Calculated properties

## α-V2O5 (No. 59)
optB88-vdW results
calculated minimum direct band gap: 2.108 eV
measured: smallest direct gap 2.3 eV (powder, diffuse reflectance)

## CdTe
PBE0 results
calculated minimum direct band gap: 1.969 eV
measured: band gap 1.5 eV (bulk)